Compound	Space group	System	Functional	Remark	Result	experimental value
(001)-oriented TiAu2 surface	I4/mmm	16.9 Å film	GGA-PBEsol	-	mean density of states in a window of roughly ±0.2 eV centred on E_F 0.935 states/eV per atom; spin polarization around the Fermi energy 16.17 %; maximum atom-resolved spin moment 0.299 μ_B	-
Al5BO	C2	-	SCAN	-	mean density of states in a window of roughly ±0.4 eV centred on E_F 0.092 states/eV per atom	-
BiBr3	C2/m	2D sheet, 2 layers	HSE06@PBE	-	theoretical energy band gap 3.65 eV	-
half-Heusler YPtBi	-	-	r²SCAN	-	length of lattice vector a 6.706 angstrom	a = 6.65 Å (half-Heusler, powder X-ray diffraction)
FeB-type TiSi	Pnma	(010) surface, 7.3 Å film	r²SCAN	-	mean density of states in a window of roughly ±0.2 eV centred on E_F 0.585 states/eV per atom	-
PbGe	P3m1	Bi substituting for Pb (site 1 of 3), 1 in 12	GGA-PBEsol	-	mean density of states in a window of roughly ±0.4 eV centred on E_F 0.448 states/eV per atom	-
Ti4CrFe2Ni	R3m	(11-20) surface, 10.6 Å film	r2SCAN+rVV10	doubtful	mean density of states in a window of roughly ±0.2 eV centred on E_F 0.963 states/eV per atom	-
Cu2WS2Se2	Fmm2	2D sheet, 2 layers	LDA+U	-	cleavage energy E_cl 0.22 J/m^2	-
SnS2	I41/amd	antimony-for-tin substitution (SbSn), 1 in 8	GGA-PBE	-	length of lattice vector a 7.470 angstrom; c 10.57 angstrom; average distance from the impurity site to the 6 nearest atoms 2.666 angstrom; lattice volume change on a per-atom basis 0.403 %	-
In5AlAs6	Pmm2	-	r²SCAN	-	theoretical energy band gap 0.40 eV	-
AuCu3Sn4	C2/m	-	GGA-PBEsol	-	separation of the closest pair of atoms 2.493 angstrom	-
Janus SnSSe	-	2D sheet, 1 layer	HSEsol	-	theoretical direct gap E_g,dir 2.088 eV	-
(11-20)-oriented GeSiC2 surface	R3m	9.5 Å film, hydrogen-capped	GGA-PBEsol	-	film thickness t between the outermost non-hydrogen atom centers 7.981 angstrom; d_min (non-H atoms only) 1.871 angstrom	-
α-LiFeO2-type LiInO2	-	neutral vacancy on the lithium sublattice (VLi), under +1.2% of biaxial strain in the (001) plane, 32-atom cell	GGA-PBEsol	-	total spin moment per cell 0.999 μ_B; maximum atom-resolved spin moment 0.132 μ_B	-
(010)-oriented SnGeSi4 surface	Imm2	6.1 Å film, hydrogen-capped	GGA-PBE	-	excess energy per unit surface area vs. the bulk and free H2 molecules 0.189 J/m^2	-
(010)-oriented In3Al2P4Sb surface	Cm	4.1 Å film	SCAN	doubtful: it includes the strain energy of another functional's geometry	surface energy 0.58 J/m^2	-
CoP	-	(100) thin film, about 8 Å thick, with B for the outermost P	DFT-LDA	-	vacuum work function 5.42 eV	-
Ti2Mo2CN	I-4m2	-	DFT-LDA	doubtful: it includes the strain energy of another functional's geometry	formation energy from the elements -0.83 eV per atom	-
NbSnS2	P63/mmc	phosphorus-for-sulfur substitution (PS), 1 in 16	MACE-MPA-0 (machine-learned potential)	-	substitution energy 1.45 eV	-
Zn2CdSb2P4	P-42m	Cu substituting for Cd, 1 in 4	r²SCAN	-	substitution energy 0.67 eV	-
(0001)-oriented hcp Zr surface	-	7.7 Å film	GGA-PBEsol	-	surface energy 1.76 J/m^2	Zr (α (hcp), P63/mmc): mean surface energy 1.9 J/m²
NbMoS4	C2/m	-	PBE+D3(BJ)	-	mean interlayer distance 5.938 angstrom	-
TaMo3N4	P-6m2	-	GGA-PBEsol	-	formation energy from the elements -0.80 eV per atom	-
hcp Pd	P63/mmc	-	GGA-PBEsol	-	length of lattice vector a 2.724 angstrom; c 4.569 angstrom; theoretical density 12.04 g cm⁻³; avg. NN distance r_NN 2.724 angstrom; separation of the closest pair of atoms 2.724 angstrom	Pd (Fm-3m): density 12 g/cm³ (at STP)
zinc-blende MgSe	F-43m	(110) surface, 12.6 Å film	HSE06@PBE	-	theoretical direct gap E_g,dir 3.668 eV	bulk MgSe (zinc blende, F-43m): band gap 4.05 eV (300 K)
cubic GaP	-	-	RPBE	-	cell volume per atom 21.8 Å3/atom	volume 20.24 Å³/atom (diffraction)
MoWSe4	P-3m1	neutral Se vacancy (site 2 of 4), 36-atom cell	r2SCAN+D3(BJ)	-	mean outward displacement of first-shell atoms from the defect site -0.086 angstrom; greatest distance moved by any host atom 0.094 angstrom	-
tetragonal SrTiO3	I4/mcm	-	GGA-PBE	-	theoretical largest energy gap near the Fermi level 2.026 eV; theoretical HOMO-LUMO energy gap ΔE_HL 2.026 eV	band gap 3.2 eV (single crystal, 4.2 K, spectroscopic ellipsometry)
NiPt3Si4	Pm	arsenic-for-silicon substitution (AsSi) (next to 1 Ni, 5 Pt and 2 Si), 25% As	GGA-PBEsol	-	mean density of states in a window of roughly ±0.4 eV centred on E_F 0.336 states/eV per atom	-
PbBi	P4/mmm	(110) surface, 12.2 Å film	GGA-PBEsol	-	surface energy 0.42 J/m^2	-
(11-20)-oriented Pb2SeTe surface	R-3m	8.9 Å film	HSE	-	electron affinity 3.61 eV	-
WMo2S2Se4	Cm	-	PBE+D3(BJ)	-	length of lattice vector a 15.62 angstrom; lattice parameter b 3.243 angstrom; c 7.278 angstrom; theoretical density 7.358 g cm⁻³; avg. NN distance r_NN 2.469 angstrom; lattice angle β of the conventional cell 112.4 degrees	-